- ZnSnSe2 (No. 160): HSE06+D3(BJ) computed direct band gap 0.987 eV, directionally averaged hole effective mass (harmonic mean) 0.311 m_e
- chalcopyrite CuBSe2 (No. 122), uniaxial [110] strain of -3%: RS-DDH computed direct band gap 2.381 eV
- Tl3Na2Br5 (No. 12): HSE12s computed direct band gap 3.499 eV
- SnAl2ZnN4 (No. 82), using the ZnGa2SnN4 cell parameters: HISS computed direct band gap 3.581 eV
- Cd2PbSTe2 (P3m1): SCAN computed direct band gap 0.556 eV
- ZrSrSi2O7 (No. 5): HSE06 computed direct band gap 6.605 eV
- K2RbH2F (No. 139): LDA computed direct band gap 3.429 eV
- rock-salt YN (Fm-3m): QSGW computed direct band gap 1.859 eV; vs experiment: smallest direct gap = 1.45 eV (powder, optical absorption edge)
- PdNaCsH2 (No. 107), +0.75% biaxial strain parallel to (001): PBEsol computed direct band gap 0.908 eV
- carborundum (SiC) (No. 44), -1.5% biaxial strain parallel to (001): r2SCAN computed direct band gap 1.960 eV; vs experiment: unstrained SiC (3C, F-43m): smallest direct gap = 6.0 eV (298 K)
- HfAuGa (F-43m): evGW@r2SCAN computed direct band gap 1.455 eV
- scandium sesquiselenide (Sc2Se3) (No. 71): revPBE0 computed direct band gap 2.932 eV; vs experiment: Sc2Se3 (Fddd): band gap = 2.13 eV
- MgPO3 (R-3): HISS+SOC computed direct band gap 4.763 eV
- AlGaAs2 (No. 156), +1.5% biaxial strain parallel to (0001), zero out-of-plane strain: DD-RSH-CAM computed direct band gap 1.359 eV
- MgAg2SnTe4 (I-4): HSE06 computed direct band gap 1.131 eV
- K2PdH6 (Fm-3m): LDA computed direct band gap 3.207 eV
- lead zirconate titanate 50/50 (Pb2ZrTiO6) (No. 8), -4.5% biaxial strain parallel to (010): optB88-vdW computed direct band gap 2.177 eV
- LiVO2 (P63/mmc), on the lattice of LiNbO2: PBEsol computed direct band gap 1.001 eV
- HfSe2 (R-3m), at 2 GPa: r2SCAN+D3(BJ) computed direct band gap 1.704 eV; vs experiment: HfSe2 (1T, P-3m1) at ambient pressure: smallest direct gap = 2.02 eV (reflectivity)
- Mg3Cd3S5Te (No. 156): r2SCAN0 computed direct band gap 1.990 eV
- Cd2SeTe (No. 160), uniaxial [0001] strain of -1%: HSE06 computed direct band gap 1.073 eV
- GeSnO4 (P2/c): B1WC computed direct band gap 3.180 eV
- Ag2SiSe2Te (No. 36): HISS+SOC computed direct band gap 1.940 eV
- MgZn5Te6 (P3m1): r2SCAN0 computed direct band gap 3.248 eV
- Y2GaScInN5 (No. 8): HISS computed direct band gap 3.628 eV
- InSiS3 (No. 162): DD-RSH-CAM computed direct band gap 3.419 eV
- SnCa2GeS4 (No. 10): evGW0@r2SCAN computed direct band gap 1.991 eV
- Pb2Sn2HgS5 (Cm), +1.5% biaxial strain in the (010) plane: HSE06 computed direct band gap 1.082 eV, strain energy 3.099 meV/atom, average in-plane stress (tensile positive) 1.235 GPa
- trititanium tetranitride (Ti3N4) (No. 62): HSE12 computed direct band gap 1.325 eV
- ZrCaP2O8 (No. 12), using the SrZrP2O8 cell parameters: HSE06 computed direct band gap 5.594 eV
- wurtzite indium monoarsenide (No. 186), uniaxial [0001] strain of -0.8%: HSE06 computed direct band gap 0.494 eV; vs experiment: InAs (wurtzite, P63mc): band gap = 0.48 eV (nanostructure, 10 K, polarized photocurrent spectroscopy)
- In2GaAl3N6 (P3m1): PBEsol computed direct band gap 0.764 eV